Calculated properties

When W$_3$Ta$_6$CsSi$_{18}$N$_{36}$ (P-6m2, no. 187) is calculated with r2SCAN, the average volume per atom is 13.6 A^3/atom.
We ran r2SCAN on Ag$_{10}$Si$_{4}$O$_{13}$ (P$\bar{1}$) and found that its average volume per atom is 13.6 A^3/atom. Measurements on it find a volume of 13.58 Å³/atom (diffraction).
When CoNi2Pd (P4/mmm) is calculated with r2SCAN, the average volume per atom is 11.9 A^3/atom.
When AsON (I2$_{1}$2$_{1}$2$_{1}$) is calculated with r2SCAN+rVV10, the average volume per atom is 14.4 A^3/atom.
When Cu$_{4}$Al (I4/m) is calculated with r2SCAN, the average volume per atom is 11.9 A^3/atom.
When MoOs2Ir2 (R-3m) is calculated with LDA, the average volume per atom is 14.0 A^3/atom.
We ran r2SCAN+rVV10 on Ge5Nb12SiTe24 (P-1) and found that its average volume per atom is 26.5 A^3/atom.
When AgCdVO$_{4}$ (Pnma) is calculated with r2SCAN, the average volume per atom is 13.4 A^3/atom. In the lab, it shows a volume of 13.29 Å³/atom (diffraction).
When Fe$_{2}$Al$_{3}$ (I4/mmm) (no spin) is calculated with r2SCAN, the average volume per atom is 12.1 A^3/atom.
We ran r2SCAN on Gd$_{2}$O$_{2}$(SeO$_{4}$) (C2/c) and found that its average volume per atom is 12.8 A^3/atom.
We ran PBEsol on Zr$_{14}$O$_{3}$N$_{13}$ (Pm) and found that its average volume per atom is 11.8 A^3/atom.
We ran PBEsol on Cu3Au-type MgPt$_{3}$ and found that its average volume per atom is 14.9 A^3/atom. In the lab, MgPt3 (P4/mmm) shows a volume of 14.00 Å³/atom (diffraction).
We ran r2SCAN on rubidium metaborate (R$\bar{3}$c) and found that its average volume per atom is 16.1 A^3/atom. As measured, it has a volume of 16.12 Å³/atom (293 K, diffraction).
We ran PBEsol on ZrW$_{3}$Re$_{4}$N$_{12}$ (C2/m) and found that its average volume per atom is 11.0 A^3/atom.
We ran r2SCAN on Nb$_{10}$Si$_{6}$P (P$\bar{3}$1m) (no spin) and found that its average volume per atom is 15.9 A^3/atom.
We ran r2SCAN on ScSiTe (P4/nmm) (no spin) and found that its average volume per atom is 21.5 A^3/atom.
We ran r2SCAN on Y$_{3}$Sc$_{3}$Ni$_{2}$ (Pmc2$_{1}$) and found that its average volume per atom is 23.5 A^3/atom.
We ran r2SCAN on Co2 P2 Sm1 (P4/nmm) and found that its average volume per atom is 14.2 A^3/atom.
We ran r2SCAN on Tl$_{2}$ThTe$_{3}$ (C2/m) and found that its average volume per atom is 38.0 A^3/atom.
We ran r2SCAN+rVV10 on Ra$_{2}$CdO$_{3}$ (C2/c) and found that its average volume per atom is 20.2 A^3/atom.
We ran r2SCAN on VNiB$_{3}$ (I4$_{1}$/amd) and found that its average volume per atom is 7.8 A^3/atom.
We ran r2SCAN on Co$_{4}$Ge (R$\bar{3}$m) and found that its average volume per atom is 11.3 A^3/atom.
When KAg3GaTa3O12 (P21/m) is calculated with PBEsol, the average volume per atom is 11.6 A^3/atom.
We ran r2SCAN on CuTaW$_{3}$S$_{8}$ (P6$_{3}$/mmc) and found that its average volume per atom is 17.5 A^3/atom.